Computed values

Crystal & Space group & System & Theory & Volume [Å³/atom] & expt. \\
\hline
PdCu5Sn2 & Pm & +1% uniaxial strain along [100] & r2SCAN meta-GGA & 14 & - \\
Hf2ZrTiO8 & C2/m & -2.25% equibiaxial strain in (001) & PET-OMAD-S+D3(BJ) (machine-learned potential) & 12 & - \\
Fe3Co2 & Fmmm & +2% equibiaxial strain in (100) & MEAM (force field) & 12 & - \\
dicopper tin trisulfide & Cc & +2.4% equibiaxial strain in (001) & DFT (PBE) & 21 & unstrained Cu2SnS3 (Cc): volume 20.06 Å³/atom (293 K, diffraction) \\
Ga7AlP3As5 & Pm & -1% equibiaxial strain in (001) & DFT (PBEsol) & 21 & - \\
In4GaP3Sb2 & R3m & - & DFT (PBEsol) & 28 & - \\
Pb2TiNbO6 & P4/mmm & - & MACE-MPA-0 (machine-learned potential) & 13 & - \\
titanium & Fm-3m & - & GFN1-xTB (tight binding) & 18 & Ti (P63/mmc): volume 17.66 Å³/atom (diffraction) \\
Mo3ReS8 & P-6m2 & - & r²SCAN+D3(BJ) & 18 & - \\
aluminum arsenide & - & uniaxially strained by -0.75% along [111] & DFT (PBEsol) & 23 & unstrained AlAs (F-43m): volume 22.67 Å³/atom (diffraction) \\
Sr2ZrTiO6 & I4/m & external pressure of 6 GPa & rigid-ion Morse (force field) & 13 & - \\
lithium hydroxide & R3m & uniaxially strained by -4.5% along [0001] & SevenNet-l3i5 (machine-learned potential) & 8 & unstrained LiOH (P4/nmm): volume 9.08 Å³/atom (diffraction) \\
ordered InP0.5As0.5 & P3m1 & - & GFN1-xTB (tight binding) & 27 & - \\
ordered ZnS0.5Se0.5 & P-4m2 & - & DFT (PBEsol) & 21 & - \\
CuPt-ordered In0.5Al0.5P & - & - & DFT (PBEsol) & 23 & - \\
zirconia & Pca2_1 & - & DFT (PBEsol) & 11 & volume 11.28 Å³/atom (diffraction) \\
CoAg2Cu & Pmm2 & -1.5% equibiaxial strain in (001) & DFT (PBEsol) & 14 & - \\
NbWTi2O8 & Immm & - & vdW-DF-cx & 11 & - \\
silica & C222_1 & +2% equibiaxial strain in (001) & CHGNet 0.3.0 (machine-learned potential) & 17 & unstrained SiO2 (C2221): volume 15.08 Å³/atom (diffraction) \\
HfSSe & P2/m & +3% equibiaxial strain in (100) & PBE+D3(BJ) & 24 & - \\
nickel germanide & P6_3/mmc & - & DFT-LDA & 13 & NiGe (Pnma): volume 13.40 Å³/atom (diffraction) \\
In4Se3S & P3m1 & - & SevenNet-l3i5+D3(BJ) (machine-learned potential) & 29 & - \\
NbTi2Si2Ge & P2/m & +3% equibiaxial strain in (001) & DFT (PBEsol) & 16 & - \\
Pt2Co2GeSi3 & Pm & - & DFT (PBEsol) & 13 & - \\